Calculated properties

β-silicon nitride / PBEsol (remark: doubtful: it includes the strain energy of another functional's geometry) / ΔHf -1.3 eV/atom; vs experiment: formation enthalpy -828 kJ/mol (powder, 298.15 K, fluorine combustion calorimetry)
Fe4CoPtNi2 [P4/mmm], Zn substituting for Ni (next to 8 Fe and 4 Pt), 1 in 8 / PBEsol / substitutional energy -0.1 eV
Ru-Fe-Ni compound RuFe₂Ni₃ [P4/mmm], (110)-oriented surface, 7.1 Å thick layer / PBEsol / mean NN distance 2.435 angstrom / film thickness (nucleus to nucleus) 5.349 angstrom / shortest nearest-neighbor distance 2.420 angstrom
CdI2-type tin(IV) selenide, substitutional Ge on the Sn site (Ge(Sn)), 1 of 9 replaced / PBE+D3(BJ) / substitutional energy 0.8 eV
germanium(IV) nitride [I-43d], neutral N vacancy (V(N)), 28-site supercell / HSE06 (remark: doubtful) / cell spin magnetic moment 0.254 Bohr magnetons / largest atomic spin magnetic moment 0.032 Bohr magnetons
InGaSe2, Zn substituting for In in a sheet, 1 in 8 / r2SCAN+rVV10 (remark: doubtful) / E_vac − E_CBM 5.3 eV
Si₄GeC₃ [P-43m], neutral Si antisite on the C site (Si(C)), 32-atom cell, chemical potentials of the pure elements / revPBE (remark: doubtful: it includes the strain energy of another functional's geometry) / energy of formation 1.1 eV
bcc gold, neutral single vacancy (V(Au)), 32-atom cell, chemical potentials of the pure elements / PBE / energy of formation 0.5 eV; vs experiment: Au (Fm-3m): vacancy formation energy 0.94 eV (monovacancy formation enthalpy, quenching)
scandium indium aluminum nitride (ScInAlN₃) [P3m1], neutral Al vacancy (V(Al)), 24-site supercell / LDA (remark: doubtful: the moment doesn't fit the electron count, so bands are partly filled on this k-mesh) / cell spin magnetic moment 1.173 Bohr magnetons / largest atomic spin magnetic moment 0.247 Bohr magnetons
Ga₃As₂Sb [P3m1], substitutional Sn on the Sb site (Sn(Sb)), 1 of 4 replaced / PBEsol / unit-cell edge length a 4.106 angstrom / c 10.21 angstrom / average distance from the dopant site to its 4 nearest neighbors 2.588 angstrom / change in cell volume per atom -0.181 %
In₂AlBSb₄ [Pmm2] / r²SCAN / volume 29 A^3/atom
TiVCN [P4/mmm] / r²SCAN / ΔHf -1.2 eV/atom